Computed values

We ran r²SCAN on monoclinic HfTi₃N₄ in C2/m and found that its a is 10.10 Å, its length of lattice vector b is 3.057 Å, its unit-cell parameter c is 5.310 Å, its mass per unit volume is 7.778 g cm⁻³, its mean NN distance is 2.119 Å and its conventional-cell β is 99.88 deg.
We ran GGA-PBEsol on Cu10Hg2Sb4S13 in I-42m (+1% biaxial strain in the (001) plane) and found that its a is 10.39 Å, its unit-cell parameter c is 10.52 Å, its mass per unit volume is 5.677 g cm⁻³, its mean NN distance is 2.304 Å, its minimum first-shell distance around Cu is 2.237 Å and its maximum first-shell bond length around copper is 2.293 Å.
When orthorhombic Sm₃FeSi₂ in Pnma is calculated with GGA-PBE, the a is 11.69 Å, the length of lattice vector b is 4.167 Å and the unit-cell parameter c is 11.38 Å.
When trigonal InScN₂ in P3m1 (pressure: 6 GPa) is calculated with GGA-PBE, the a is 3.525 Å, the unit-cell parameter c is 5.413 Å, the mass per unit volume is 5.354 g cm⁻³, the mean NN distance is 2.100 Å and the average distance from the Sc site to the atoms in its nearest-neighbour shell is 2.084 Å.
When tetragonal In₂TeS in P4/mmm is calculated with GGA-PBE, the a is 3.591 Å, the mass per unit volume is 6.383 g cm⁻³ and the mean NN distance is 3.126 Å.
As measured, unstrained MoN (hexagonal) has a density of 9.18 g/cm³ (theoretical (full) density). When hexagonal MoN in P6₃/mmc ((0001) in-plane biaxial strain of -1.6%) is calculated with GGA-PBE, the a is 2.812 Å, the unit-cell parameter c is 11.49 Å, the mass per unit volume is 9.278 g cm⁻³, the mean NN distance is 2.152 Å, the minimum first-shell distance around N is 2.136 Å and the maximum first-shell bond length around nitrogen is 2.201 Å.
Experimentally, unstrained SiO2 (hexagonal quartz-like) has a density of 2.65 g/cm³. When orthorhombic SiO₂ in Cmce (ε_[010] = +0.5%, uniaxial) is calculated with GGA-PBEsol, the a is 9.086 Å, the length of lattice vector b is 10.25 Å, the unit-cell parameter c is 9.002 Å, the mass per unit volume is 1.903 g cm⁻³, the mean NN distance is 1.612 Å and the minimum first-shell distance around O is 1.610 Å.
We ran GGA-PBEsol on hexagonal Ga₂Se₃ in P6₁22 (pressure: 4.5 GPa) and found that its a is 6.503 Å, its unit-cell parameter c is 18.15 Å, its mass per unit volume is 5.641 g cm⁻³, its mean NN distance is 2.360 Å, its minimum first-shell distance around Se is 2.337 Å and its maximum first-shell bond length around selenium is 2.467 Å.
As measured, CuBiOTe (P4/nmm) has a = 4.041, c = 9.524 Å. We ran r²SCAN on tetragonal CuBiOTe in P4/nmm and found that its a is 4.030 Å, its unit-cell parameter c is 9.639 Å, its mass per unit volume is 8.827 g cm⁻³, its mean NN distance is 2.501 Å, its minimum first-shell distance around Bi is 2.355 Å and its maximum first-shell bond length around bismuth is 2.355 Å.
When monoclinic ZrMoO₅ in Pm ((010) in-plane biaxial strain of +2%) is calculated with GGA-PBEsol, the a is 4.000 Å, the length of lattice vector b is 3.748 Å, the unit-cell parameter c is 6.606 Å, the mass per unit volume is 4.519 g cm⁻³, the mean NN distance is 1.884 Å and the minimum first-shell distance around O is 1.769 Å.
We ran r²SCAN on hexagonal VNbC₂ in P6̄m2 and found that its a is 3.035 Å, its unit-cell parameter c is 5.057 Å, its mass per unit volume is 6.911 g cm⁻³ and its mean NN distance is 2.132 Å.
When rhombohedral Zr₄WC₅ in R3̄m (ε_[0001] = +1.2%, uniaxial) is calculated with GGA-PBEsol, the a is 3.240 Å, the unit-cell parameter c is 40.33 Å, the mass per unit volume is 8.275 g cm⁻³, the mean NN distance is 2.286 Å, the minimum first-shell distance around W is 2.217 Å and the maximum first-shell bond length around tungsten is 2.217 Å.